[PBEsol+D3] trigonal Mg3H4O5 (P-3m1): mean electron mass = 0.41 m_e
[WC] AgGeF6 (P-1): energy of formation = -1.98 eV/atom
[DFT (PBE)] HfSe2 (P21/c), -1% biaxial strain in the (100) plane: lowest optical phonon at the zone centre (negative if imaginary) = 48.99 cm⁻¹
[DFT (PBEsol)] SiGe5N8 (Pm), +1.5% biaxial strain in the (010) plane, other dimensions held (remark: doubtful): hole mass (harmonic mean over directions) = 3.765 m_e
[DFT (PBE)] orthorhombic Ta5TiC6 (Cmmm): volume = 11.1 Å³/atom
[PET-OMat-S (machine-learned potential)] monoclinic TiRuIr2Si8 (P2/m), pressure: 4 GPa: volume = 15.2 Å³/atom
[DFT (PBEsol)] rhombohedral LiZn3SbO6 (R-3c): volume = 11.6 Å³/atom
[DFT (PBEsol)] rhombohedral LaDyAl2O6 (R32): energy of formation = -3.39 eV/atom
[DFT (PBEsol)] MnZrPTe2, two-dimensional crystal (remark: doubtful): work function = 4.57 eV
[DFT (PBEsol)] Lu2GaScO6 (P-6m2): volume = 12.5 Å³/atom
[MACE-MPA-0 (machine-learned potential)] cubic Ba2TiTaO6 (Fm-3m): energy of formation = -3.17 eV/atom
[r2SCAN meta-GGA] tetragonal PbSiGe2 (P-4m2), with the lattice vectors of SnSiGe2: mean distance to the nearest neighbour = 2.473 Å, mean distance from the Pb site to its 4 nearest neighbours = 2.640 Å
[DFT (PBE)] V2TiC3 (P-3m1): volume = 9.4 Å³/atom
[DFT-LDA] Ga2ScIn3N6 (C2) (remark: doubtful: it includes the strain energy of another functional's geometry): energy of formation = -0.63 eV/atom
[DFT (PBEsol)] orthorhombic Fe7Pt8Ni (Cmmm), pressure: 4 GPa: lattice constant a = 10.69 Å, lattice constant b = 14.71 Å, lattice constant c = 2.669 Å, density = 15.91 g/cm³, mean distance to the nearest neighbour = 2.631 Å, shortest distance from Pt to its first shell of neighbours = 2.628 Å
[DFT-LDA] trigonal SnSiC2 (P3m1): hole mass (harmonic mean over directions) = 0.577 m_e, shear modulus (Hill average) = 135.3 GPa, Young's modulus (Hill average) = 324.4 GPa, elastic constant C11 = 378.0 GPa, elastic constant C12 = 95.33 GPa
[revPBE+D3] Al5P4Sb (I-4): energy of formation = -0.54 eV/atom
[DFT (PBE)] rhombohedral Pt4Pd (R-3m), +0.8% (0001) biaxial strain: strain normal to the (0001) plane = -0.887 %
[MACE-MPA-0+D3(BJ) (machine-learned potential)] orthorhombic YSc2In2N5 (Immm), +1.6% biaxial (001) strain at constant perpendicular cell length: energy relative to the unstrained cell = 8.936 meV/atom, mean in-plane stress, positive in tension = 6.958 GPa
[DFT (PBE)] Mn3SnC (Pm-3m), -2% biaxial strain in the (001) plane: density of states within about 0.2 eV of the Fermi level = 0.730 states/eV per atom, spin polarisation near the Fermi level = -37.81 %, largest spin moment on one atom = 1.133 μB, energy relative to the unstrained cell = 14.57 meV/atom, mean in-plane stress, positive in tension = -10.23 GPa; vs observed: unstrained Mn3SnC (cubic antiperovskite, Pm-3m): ordered moment 2.4 μB (powder, for Mn, neutron diffraction)
[DFT-LDA] Ga3AlP3Sb (Pmm2): volume = 21.6 Å³/atom
[DFT (PBEsol)] nitratine (sodium nitrate) (R-3c) (remark: doubtful): lattice constant c = 16.44 Å; vs observed: a = 5.072, c = 16.834 Å (diffraction)
[PBE+D3(BJ)] hexagonal In2SeS (P-6m2): bulk modulus = 29 GPa
[r2SCAN meta-GGA] tetragonal MgScS2I (I-4m2), -0.75% (001) biaxial strain: volume = 26.7 Å³/atom
[DFT (PBE)] wurtzite aluminum arsenide, [1-100] axis strained uniaxially by +1.5%: lowest optical phonon at the zone centre (negative if imaginary) = 70.26 cm⁻¹
[PW91] monoclinic Pt2Ir2GeSi3 (Pm), with the lattice vectors of Pt2Ni2GeSi3: density of states within about 0.2 eV of the Fermi level = 0.159 states/eV per atom
[DFT (PBEsol)] HfTaSn2S8, two-dimensional crystal, strained +1.5% along both in-plane axes: work function = 5.78 eV
[DFT (PBE)] Ag3Cl2Br (P-6m2), on the lattice of Na3Cl2Br: calculated band gap = 0.75 eV
[PET-OMat-S+D3(BJ) (machine-learned potential)] orthorhombic InGaN2 (Pmc21): volume = 13.5 Å³/atom
[r2SCAN meta-GGA] Ga2AlP2Sb (P3m1): elastic Debye temperature = 381.3 K
[r2SCAN+D3(BJ)] trigonal Ga2B2N3P (P3m1), with the lattice vectors of Al2B2N3P: mean distance to the nearest neighbour = 1.887 Å, mean distance from the Ga site to its first shell of neighbours = 2.518 Å
[MACE-MPA-0 (machine-learned potential)] CrMnTe2 (Pmma), started as Pmc21: energy relative to the Pmma structure = 0.000 meV/atom